Simulation summary

Compound & Space group & System & Functional & Remark & Result & experimental value \\
\hline
TiPtSi2 & #26 & - & DFT (PBE) & - & electronic DOS in a window of about ±0.2 eV centered on the Fermi energy 0.446 states/eV per atom & - \\
MgCdS2 & R3m & - & r2SCAN meta-GGA & - & ΔE_f -1.22 eV per atom & - \\
α-tantalum & - & - & DFT-LDA & - & atomic volume 17.2 Å³/atom & volume 18.01 Å³/atom (diffraction) \\
monoclinic indium monoselenide & - & two-dimensional (2D) nanosheet, 3L & PBE+D3(BJ) & - & VBM depth below vacuum 5.46 eV & - \\
cesium strontium bromide & #62 & (001) surface, 8.1 Å thin film & revPBE+D3(BJ) & - & electron affinity (EA) 1.97 eV & - \\
HfTa2Nb2C5 & #8 & (010) surface, 6.7 Å thin film & DFT (PBE) & doubtful: it includes the strain energy of another functional's geometry & specific surface energy 1.58 J/m2 & - \\
La2SO6 & #15 & - & DFT (PBE) & doubtful: it includes the strain energy of another functional's geometry & ΔE_f -2.64 eV per atom & - \\
Y2Sc3In3N8 & #25 & - & r2SCAN meta-GGA & - & mean high-frequency relative permittivity 8.511; directionally averaged long-wavelength refractive index 2.917 & - \\
platinum digermanide & #58 & (010) surface, 12.4 Å thin film & DFT (PBE) & - & work function φ 4.66 eV & - \\
1T-tin diselenide & #164 & two-dimensional (2D) nanosheet, 2L & PET-MAD-S 1.6+D3(BJ) (machine-learned potential) & - & cleavage energy 0.31 J/m2 & - \\
hcp aluminum & - & - & DFT (PBE) & - & electronic DOS in a window of about ±0.4 eV centered on the Fermi energy 0.410 states/eV per atom & - \\
LiMgVO4 & Cmcm & Pt substituting for Li, 1 in 4 & DFT (PBE) & - & net spin magnetic moment per cell 1 Bohr magnetons; largest local spin magnetic moment μ_spin 0.303 Bohr magnetons & - \\
orthorhombic SrCuO2 & - & P incorporated on the O sublattice (PO) (3-fold site), with 25% phosphorus & DFT (PBE) & - & electronic DOS in a window of about ±0.4 eV centered on the Fermi energy 0.276 states/eV per atom & - \\
Ag2Ni3Sn2 & C2/m & (001) surface, 15.2 Å film & PET-OMat-S (machine-learned potential) & - & specific surface energy 1.01 J/m2 & - \\
AlSc2N3 & #71 & - & r2SCANh & - & calculated largest eigenvalue gap in the neighborhood of the Fermi level 1.554 eV; calculated energy separation between the highest filled and lowest empty states 1.554 eV & - \\
CaBe2Ge2 & #129 & (100) surface, 12.1 Å thin film & DFT (PBE) & - & work function φ 3.87 eV & - \\
Mg3CdH8 & #65 & - & DFT (PBEsol) & - & atomic volume 10.4 Å³/atom & - \\
Sn2S3Se & Cm & sheet, 3 layers & PET-OMAD-S+D3(BJ) (machine-learned potential) & - & cleavage energy 0.54 J/m2 & - \\
2H-WSe2 & P63/mmc & Sb substituting for W, 1 in 8 & PBE+D3(BJ) & - & largest local spin magnetic moment μ_spin 0.181 Bohr magnetons & - \\
indium phosphide & - & neutral In interstitial (In(i)), in the phosphorus-rich limit, using a cell of 32 atoms & PET-OMat-S (machine-learned potential) & - & formation energy 3.32 eV & - \\
GeC & P-6m2 & sheet, 2 layers & AM05 & - & calculated E_gap 1.67 eV & - \\
Y3BiO4Se2 & #38 & - & DFT (PBE) & - & hole conductivity effective mass (directional harmonic mean) 0.668 m_e & - \\
molybdomenite (lead selenite) & - & two-dimensional (2D) nanosheet, 3L & PBE+rVV10L & doubtful & hole conductivity effective mass (directional harmonic mean) 2.557 m_e & - \\
AuInGa & #216 & Pb incorporated on the In sublattice (PbIn), substituted fraction x = 1/8 & DFT (PBEsol) & - & energy of substitution 0.47 eV & - \\